Calculated properties

Calculations on NbNi7 (space group P-6m2) with TM yield an average DOS within approximately ±0.4 eV of the Fermi level of 1.445 states/eV per atom.
Calculations on MoWTaP3 (space group Pmm2, no. 25) with r²SCAN+SOC yield an average DOS within approximately ±0.4 eV of the Fermi level of 0.349 states/eV per atom.
Calculations on RhIr13Ti2 (space group Cm, no. 8) (close dopant pair) with DFT (r2SCAN) yield an average DOS within approximately ±0.4 eV of the Fermi level of 0.710 states/eV per atom and an E_int of the pair (< 0 for attraction) of 0.012 eV.
In experiments on Sn6Mn6Hf (P6/mmm), the ordered moment is 2.18 μB (for Mn, at 2 K, by neutron diffraction). With DFT (PBEsol), we obtain for Sn6Mn6Hf (space group P6/mmm, no. 191) an average DOS within approximately ±0.4 eV of the Fermi level of 0.541 states/eV per atom, a spin polarization ratio near the Fermi energy of -1.60 % and a highest spin magnetic moment among all atomic sites of 2.290 μB.
Calculations on the Ag_{Nb} defect in Heusler AlRu2Nb (substitution level 1/8) with DFT (PBEsol) yield an average DOS within approximately ±0.4 eV of the Fermi level of 0.333 states/eV per atom.
Calculations on PtRh7 (space group Fm-3m, no. 225) with DFT (PBEsol) yield an average DOS within approximately ±0.4 eV of the Fermi level of 1.383 states/eV per atom.
With rVV10, we obtain for the N_{O} defect (site 1 of 3) in Mn3TeO8 (space group C2/m, no. 12) (4.17% N doping) (remark: not the ground state; doubtful: this method may have relaxed the cell to another structure than the given one) an average DOS within approximately ±0.4 eV of the Fermi level of 0.385 states/eV per atom, a spin polarization ratio near the Fermi energy of -13.38 %, a net μ_spin per cell of 25.85 μB and a highest spin magnetic moment among all atomic sites of 2.678 μB.
With LAK, we obtain for Ga2Zr8BC (space group P422, no. 89) an average DOS within approximately ±0.4 eV of the Fermi level of 0.904 states/eV per atom.
With rVV10, we obtain for MoTaS2Te2 (space group P3m1, no. 156) an average DOS within approximately ±0.4 eV of the Fermi level of 0.555 states/eV per atom, a spin polarization ratio near the Fermi energy of -2.91 % and a highest spin magnetic moment among all atomic sites of 0.213 μB.
Calculations on MoTaHf2Ge2 (space group Pmc21, no. 26) with LAK yield an average DOS within approximately ±0.4 eV of the Fermi level of 0.247 states/eV per atom.
Calculations on the Ge_{Sb} defect in A15 V3Sb (space group Pm-3n, no. 223) (substitution level 1/8) with BEEF-vdW yield an average DOS within approximately ±0.4 eV of the Fermi level of 0.970 states/eV per atom.
With rev-vdW-DF2, we obtain for the neutral V_{Ir} defect in Zn2IrMgO6 (space group R3, no. 146) (40-site supercell) an average DOS within approximately ±0.4 eV of the Fermi level of 0.478 states/eV per atom.
Calculations on Ni2Co5Fe7 (space group P4/mmm, no. 123) with HSEsol yield an average DOS within approximately ±0.4 eV of the Fermi level of 0.215 states/eV per atom, a spin polarization ratio near the Fermi energy of 1.63 % and a highest spin magnetic moment among all atomic sites of 3.473 μB.
Calculations on Ti substituting for Ca in CaMgY2Au4 (space group R-3m) (1 in 4) with rev-vdW-DF2 yield an average DOS within approximately ±0.4 eV of the Fermi level of 0.609 states/eV per atom.
Calculations on the neutral Al_{As} defect (next to 1 Al and 3 Ga) in Al2Ga2N3As (space group P1, no. 1) (32-site supercell) with hybrid DFT (HSE06) yield an average DOS within approximately ±0.4 eV of the Fermi level of 0.087 states/eV per atom.
Calculations on PdTa2 (space group Fmmm, no. 69) with r²SCAN-L yield an average DOS within approximately ±0.4 eV of the Fermi level of 0.785 states/eV per atom.
Calculations on RhCo2NiAg2 (space group P1) with DFT (r2SCAN) yield an average DOS within approximately ±0.4 eV of the Fermi level of 0.776 states/eV per atom, a spin polarization ratio near the Fermi energy of -57.75 % and a highest spin magnetic moment among all atomic sites of 2.138 μB.
With r²SCAN-L, we obtain for a neutral Ir-on-Ru antisite in VRuIr6 (space group P4/mmm) (32-atom cell) an average DOS within approximately ±0.4 eV of the Fermi level of 0.926 states/eV per atom.
With OFR2, we obtain for Au3Pd5 (space group Cmmm, no. 65) an average DOS within approximately ±0.4 eV of the Fermi level of 1.176 states/eV per atom.
With DFT (PBEsol), we obtain for CoIrSr2 (space group R3m, no. 160) an average DOS within approximately ±0.4 eV of the Fermi level of 0.933 states/eV per atom, a spin polarization ratio near the Fermi energy of -35.59 % and a highest spin magnetic moment among all atomic sites of 1.178 μB.
With DFT (r2SCAN), we obtain for the neutral C_{i} defect in Al4CoTi (space group Amm2, no. 38) (36-site supercell) an average DOS within approximately ±0.4 eV of the Fermi level of 0.510 states/eV per atom.
Calculations on Sc2AsTe (space group P63/mmc) with DFT (r2SCAN) yield an average DOS within approximately ±0.4 eV of the Fermi level of 0.464 states/eV per atom.
With rVV10, we obtain for Sc3NiAu2 (space group P-3m1) an average DOS within approximately ±0.4 eV of the Fermi level of 0.853 states/eV per atom.
Calculations on the neutral Ga_{Si} defect (5-fold site) in GaIr4La2Si3 (space group P-4m2, no. 115) (30-site supercell) with hybrid DFT (HSE06) yield an average DOS within approximately ±0.4 eV of the Fermi level of 0.449 states/eV per atom.
With r²SCAN+D3(BJ), we obtain for the Mg_{In} defect (site 2 of 2) in In3Te4 (space group R-3m, no. 166) (substitution level 1/12) (remark: doubtful) an average DOS within approximately ±0.4 eV of the Fermi level of 0.203 states/eV per atom.
Calculations on the Ta_{Au} defect in A15 AuV3 (substitution level 1/8) with DFT (r2SCAN) yield an average DOS within approximately ±0.4 eV of the Fermi level of 1.232 states/eV per atom.
Calculations on the La_{Sr} defect in CuSrP (space group P-6m2, no. 187) (substitution level 1/8) with DFT (PBEsol) yield an average DOS within approximately ±0.4 eV of the Fermi level of 0.311 states/eV per atom.
With DFT (r2SCAN), we obtain for the Mn_{Ni} defect in Ni2MgSb (space group Fm-3m, no. 225) (substitution level 1/16) an average DOS within approximately ±0.4 eV of the Fermi level of 0.426 states/eV per atom, a spin polarization ratio near the Fermi energy of 1.10 %, a net μ_spin per cell of 3.682 μB and a highest spin magnetic moment among all atomic sites of 3.662 μB.
Calculations on bcc W with HSE03 (remark: doubtful) yield an average DOS within approximately ±0.4 eV of the Fermi level of 0.390 states/eV per atom.
Calculations on GaZr2Sb3 (space group P-4m2, no. 115) with hybrid DFT (HSE06) yield an average DOS within approximately ±0.4 eV of the Fermi level of 0.288 states/eV per atom.
Calculations on Ga2Au3Ba (space group P6/mmm, no. 191) with WC (remark: doubtful) yield an average DOS within approximately ±0.4 eV of the Fermi level of 0.511 states/eV per atom.
With rev-vdW-DF2, we obtain for the neutral Rh_{Mg} defect (next to 8 Mg and 2 Rh) in Rh3LaMg9 (space group P-1, no. 2) (26-site supercell) an average DOS within approximately ±0.4 eV of the Fermi level of 0.664 states/eV per atom.